tetragonal PtCoGeSi [#99], (110) surface, 4.6 Å thick by vdW-DF-C09 (remark: doubtful: it includes the strain energy of another functional's geometry) -> specific surface energy 1.32 J/m2
monoclinic ordered GaAs0.8Sb0.2 [#8], (010) surface, 6.1 Å thick by HSE06@PBE -> calculated direct band gap 1.160 eV
ordered Mg0.5Zn0.5O, slab model of the (001) surface, around 9 Å thick, {100} surface in the parent cubic setting by DFT-PBE -> EA 3.30 eV
InSb by PET-OMat-S (machine-learned potential) -> K_0 38 GPa [experiment: bulk modulus = 47 GPa (zincblende)]
rhombohedral CuAl3 [#166], (010) surface, 5.6 Å thick by DFT-r2SCAN -> electron work function 4.31 eV
B20 PtAl [#198], (110) surface, 10.3 Å thick by MEAM (force field) -> specific surface energy 1.89 J/m2
Y3InN4 [Pmmm] by DFT-PBEsol (remark: doubtful) -> mean electronic dielectric constant ε_∞ 10.49
trigonal SiGe5C6 [#157], (10-10) surface, 4.8 Å thick by DFT (LDA) -> valence band maximum below the vacuum level 5.03 eV
rhombohedral NaCrSe2 [#166], (11-20) surface, 3.8 Å thick by DFT-PBE -> specific surface energy 0.41 J/m2
rhombohedral ScAgS2 [#160], (11-20) surface, 7.4 Å thick by RPBE (remark: doubtful: it includes the strain energy of another functional's geometry) -> specific surface energy 0.31 J/m2
SnSi3 [P3m1], (11-20) surface, 6.1 Å film, hydrogen-capped by DFT (LDA) -> calculated direct band gap 2.328 eV
AlN [F-43m] by PET-MAD-S 1.6 (machine-learned potential) -> volume 10.4 Å³/atom [experiment: AlN (P63mc): volume = 10.43 Å³/atom (diffraction)]
rhombohedral Sn2CGe [#160], (11-20) surface, 3.9 Å thick by DFT (LDA) -> valence band maximum below the vacuum level 4.77 eV
trigonal MgGeN2 [#156] by DFT-PBE (remark: without LO-TO splitting) -> maximum zone-center phonon frequency (no LO-TO splitting) 794 1/cm
hexagonal TiPdGe [#189], (10-10) surface, 3.8 Å thick by DFT-PBE -> average DOS within approximately ±0.2 eV of the Fermi level 1.308 states/eV per atom
orthorhombic Cd2SnO4 [#55], (010) surface, 14.9 Å thick by CHGNet 0.3.0+D3(BJ) (machine-learned potential) -> specific surface energy 0.96 J/m2
orthorhombic ordered Zr0.25Hf0.5Ti0.25O2 [#21] by DFT-PBE -> average distance d_avg from Hf to the 6 nearest atoms 2.082 Å
hexagonal NbSiC2 [#186] by RPBE -> average DOS within approximately ±0.4 eV of the Fermi level 0.398 states/eV per atom
trigonal Ti5TaAl2C4 [#156], zinc incorporated on the aluminum sublattice (next to 6 Al, 3 Ta and 3 Ti), with 25% zinc by DFT-r2SCAN -> average DOS within approximately ±0.4 eV of the Fermi level 0.324 states/eV per atom
TaMoS3Se [P3m1], neutral S vacancy (site 2 of 3), 24-atom cell by r2SCAN+rVV10 -> average DOS within approximately ±0.4 eV of the Fermi level 0.390 states/eV per atom
orthorhombic MgCl2 [#51], two-dimensional structure, 1 monolayer by TPSS -> calculated bandgap 4.97 eV [experiment: bulk MgCl2 (R-3m): band gap = 9.2 eV]
SiO2 [P6322], F substituting for O (site 2 of 2), 1 in 24 by SevenNet-l3i5 (machine-learned potential) -> energy of substitution 1.90 eV
rhombohedral BiSbTe2Se [#160] by PET-OMat-S+D3(BJ) (machine-learned potential) -> K_0 36 GPa
trigonal ordered W0.5Mo0.5S0.5Se1.5 [#156], neutral selenium-on-tungsten antisite, 24 atoms per supercell by r2SCAN+rVV10 -> calculated max. energy gap near E_F 0.402 eV, calculated energy gap between occupied and unoccupied states 0.068 eV
rhombohedral ordered In0.5Ga0.5P0.5As0.5 [#160], (11-20) surface, 8.3 Å thick by DFT-PBE -> specific surface energy 0.49 J/m2
tetragonal ordered InP0.6As0.4 [#119], (100) surface, 6.3 Å thick by SevenNet-0 (machine-learned potential) -> specific surface energy 0.47 J/m2
ε-FeSi-type NiSi, (001) surface, 8.9 Å thick by DFT-PBEsol -> electron work function 4.80 eV [experiment: NiSi (Pnma): work function = 4.84 eV (approximate value)]
monoclinic SnPtS2Te2 [#10], bromine incorporated on the tellurium sublattice, with 25% bromine by optB88-vdW -> average DOS within approximately ±0.4 eV of the Fermi level 0.346 states/eV per atom
trigonal AgSb2AlSe5 [#156], two-dimensional structure, 1 monolayer by DFT (LDA) (remark: doubtful) -> electron work function 4.35 eV
rhombohedral LaY2H6F3 [#166] by DFT-r2SCAN (remark: doubtful) -> harmonic mean of the directional hole effective masses 0.230 m_0
ZrSe2, sheet by PBE+SOC -> EA 5.12 eV
monoclinic ordered GeSe0.75S0.25 [#6] by rev-vdW-DF2 -> harmonic mean of the directional hole effective masses 0.471 m_0, alloy formation enthalpy from the Pnma parent compounds GeSe and GeS 4.577 meV per atom